r2SCAN meta-GGA predicts that Na2TaNbO6 (Pmm2) (at 9 GPa) has a lattice parameter a of 3.883 Å, a cell parameter along the b axis of 7.765 Å, a c lattice constant of 3.926 Å, a theoretical density of 5.833 g cm⁻³, an average nearest-neighbor distance of 2.042 Å and a shortest O nearest-neighbour distance of 1.849 Å.
DFT (PBEsol) gives HfZrTi2O8 (P2) a lattice parameter a of 5.468 Å, a cell parameter along the b axis of 5.481 Å, a c lattice constant of 5.746 Å, a theoretical density of 5.390 g cm⁻³, an average nearest-neighbor distance of 1.946 Å and an angle between the a and c axes of the conventional cell of 118.0 deg.
rVV10 gives AlB3P4 (Amm2) a lattice parameter a of 3.369 Å, a cell parameter along the b axis of 14.72 Å, a c lattice constant of 12.00 Å, a theoretical density of 2.046 g cm⁻³ and an average nearest-neighbor distance of 1.940 Å.
DFT (PBE) predicts that ScCdInO4 (R3m) has a lattice parameter a of 3.495 Å, a c lattice constant of 28.26 Å, a theoretical density of 5.600 g cm⁻³, an average nearest-neighbor distance of 2.137 Å, a shortest Sc nearest-neighbour distance of 2.019 Å and a longest Sc–neighbour distance in the first coordination sphere of 2.152 Å.
DFT (PBEsol) gives Zr2CO (R-3m) (at 7.5 GPa) a lattice parameter a of 3.227 Å, a c lattice constant of 15.92 Å, a theoretical density of 7.304 g cm⁻³, an average nearest-neighbor distance of 2.264 Å and a mean C-site bond distance (CN = 6) of 2.240 Å.
DFT (PBEsol) predicts that Ba2BiTaO6 (C2/m) (-0.5% biaxial strain in the (100) plane) has a lattice parameter a of 10.43 Å, a cell parameter along the b axis of 5.996 Å, a c lattice constant of 6.073 Å, a theoretical density of 8.115 g cm⁻³, an average nearest-neighbor distance of 2.164 Å and a shortest Bi nearest-neighbour distance of 2.323 Å.
DFT (PBEsol) predicts that Ru2Ir2Co (R3m) has a lattice parameter a of 2.662 Å, a c lattice constant of 32.13 Å, a theoretical density of 16.31 g cm⁻³, an average nearest-neighbor distance of 2.597 Å, a shortest Co nearest-neighbour distance of 2.535 Å and a longest Co–neighbour distance in the first coordination sphere of 2.662 Å.
rVV10 predicts that PbSi4C3Ge2 (P3m1) has a lattice parameter a of 3.201 Å, a c lattice constant of 17.82 Å, a theoretical density of 5.261 g cm⁻³ and an average nearest-neighbor distance of 2.124 Å.
DFT-LDA gives a 2D form of BiInSe3 a lattice parameter a of 3.984 Å, a cell parameter along the b axis of 6.926 Å, an average nearest-neighbor distance of 2.742 Å and a z_max − z_min of the atomic positions of 6.749 Å.
DFT (PBEsol) predicts that niobium phosphide (I4_1md) has a lattice parameter a of 3.319 Å, a c lattice constant of 11.28 Å, a theoretical density of 6.621 g cm⁻³, an average nearest-neighbor distance of 2.517 Å, a shortest P nearest-neighbour distance of 2.517 Å and a longest P–neighbour distance in the first coordination sphere of 2.523 Å. Measurements on NbP (I41md) find a = 3.325, c = 11.38 Å (NbP type, room-temperature phase) and a density of 6.48 g/cm³ (β).
r2SCAN meta-GGA gives Ti2CN (Pmm2) (+1.6% uniaxial strain along [010]) a lattice parameter a of 2.675 Å, a cell parameter along the b axis of 3.022 Å, a c lattice constant of 5.126 Å, a theoretical density of 4.879 g cm⁻³, an average nearest-neighbor distance of 2.173 Å and a shortest C nearest-neighbour distance of 2.169 Å.
rev-vdW-DF2 gives Ti2Sn3S5Se5 (P3m1) a lattice parameter a of 3.663 Å, a c lattice constant of 29.93 Å, a theoretical density of 4.810 g cm⁻³ and an average nearest-neighbor distance of 2.583 Å.
DFT (PBEsol) gives germanium-I a lattice parameter a of 5.674 Å, a theoretical density of 5.281 g cm⁻³ and an average nearest-neighbor distance of 2.457 Å. Experimentally, it has a = 5.66 Å (diamond) and a density of 5.323 g/cm³ (diamond cubic, 293 K).
DFT (PBEsol) predicts that MnP-type nickel monosilicide (-0.8% biaxial strain in the (001) plane) has a lattice parameter a of 5.041 Å, a cell parameter along the b axis of 3.349 Å, a c lattice constant of 5.552 Å, a theoretical density of 6.150 g cm⁻³, an average nearest-neighbor distance of 2.258 Å and a shortest Si nearest-neighbour distance of 2.258 Å. In the lab, NiSi (orthorhombic Pnma) shows a = 5.186, b = 3.331 Å (Pnma setting, powder XRD, on the paper's own axes). In the lab, unstrained NiSi (Pnma) shows a density of 5.92 g/cm³.
DFT-LDA gives In2PSb (Cm) (-1% biaxial strain in the (001) plane) a lattice parameter a of 6.132 Å, a cell parameter along the b axis of 5.472 Å, a c lattice constant of 6.230 Å, a theoretical density of 6.943 g cm⁻³, an average nearest-neighbor distance of 2.663 Å and a shortest P nearest-neighbour distance of 2.642 Å.
DFT (PBEsol) predicts that BaSrO2 (P4/mmm) (at 6 GPa) has a lattice parameter a of 3.712 Å, a c lattice constant of 5.245 Å, a theoretical density of 5.902 g cm⁻³, an average nearest-neighbor distance of 2.623 Å, a shortest Ba nearest-neighbour distance of 2.623 Å and a longest Ba–neighbour distance in the first coordination sphere of 2.625 Å.
DFT (PBE) gives Ti2SiGe (Pmmm) (at 10 GPa) a lattice parameter a of 3.601 Å, a cell parameter along the b axis of 3.750 Å, a c lattice constant of 4.253 Å, a theoretical density of 5.680 g cm⁻³, an average nearest-neighbor distance of 2.599 Å and a shortest Si nearest-neighbour distance of 2.599 Å.
DFT (PBEsol) predicts that cubic perovskite barium titanate has a lattice parameter a of 3.982 Å, a theoretical density of 6.133 g cm⁻³, an average nearest-neighbor distance of 2.156 Å, a shortest Ti nearest-neighbour distance of 1.991 Å and a longest Ti–neighbour distance in the first coordination sphere of 1.991 Å. Experiment gives it a = 3.98 Å (perovskite (E2_1), indexed as cubic perovskite type) and a density of 6 g/cm³ (cubic perovskite).
DFT (PBEsol) predicts that SmMn2Si2 (I4/mmm) has a lattice parameter a of 3.878 Å, a c lattice constant of 10.40 Å, a theoretical density of 6.719 g cm⁻³, an average nearest-neighbor distance of 2.479 Å, a shortest Mn nearest-neighbour distance of 2.342 Å and a longest Mn–neighbour distance in the first coordination sphere of 2.342 Å. In the lab, SmMn2Si2 (I4/mmm) shows a = 3.973, c = 10.503 Å (tetragonal ThCr2Si2-type, 300 K, powder XRD).
DFT (PBE) gives Ba3SrNb2O9 (P-3m1) (-1.5% biaxial strain in the (0001) plane) a lattice parameter a of 5.917 Å, a c lattice constant of 7.884 Å, a theoretical density of 5.761 g cm⁻³, an average nearest-neighbor distance of 2.178 Å, a shortest Sr nearest-neighbour distance of 2.424 Å and a longest Sr–neighbour distance in the first coordination sphere of 2.424 Å.
DFT (PBE) predicts that TiSi3O8 (C2/m) (+1.5% biaxial strain in the (010) plane) has a lattice parameter a of 8.769 Å, a cell parameter along the b axis of 5.508 Å, a c lattice constant of 4.408 Å, a theoretical density of 4.057 g cm⁻³, an average nearest-neighbor distance of 1.796 Å and a shortest Ti nearest-neighbour distance of 1.917 Å.
DFT (PBEsol) gives orthorhombic tridymite (silica) (C222_1) a lattice parameter a of 4.990 Å, a cell parameter along the b axis of 8.840 Å, a c lattice constant of 8.322 Å, a theoretical density of 2.174 g cm⁻³, an average nearest-neighbor distance of 1.614 Å and a shortest Si nearest-neighbour distance of 1.609 Å. When it is measured, a = 5.034, b = 8.755, c = 8.212 Å (diffraction, on the paper's own axes) and the density is 2.26 g/cm³ (α-tridymite, natural mineral).
DFT (PBE) gives Ta2NbCN2 (Imm2) (+2% biaxial strain in the (001) plane) a lattice parameter a of 5.988 Å, a cell parameter along the b axis of 9.416 Å, a c lattice constant of 5.148 Å, a theoretical density of 11.32 g cm⁻³, an average nearest-neighbor distance of 2.108 Å and a shortest C nearest-neighbour distance of 2.081 Å.
DFT (PBEsol) predicts that Nb3CS2 (P-3m1) (at 6 GPa) has a lattice parameter a of 3.103 Å, a c lattice constant of 19.57 Å, a theoretical density of 7.221 g cm⁻³, an average nearest-neighbor distance of 2.362 Å, a shortest C nearest-neighbour distance of 2.150 Å and a longest C–neighbour distance in the first coordination sphere of 2.213 Å.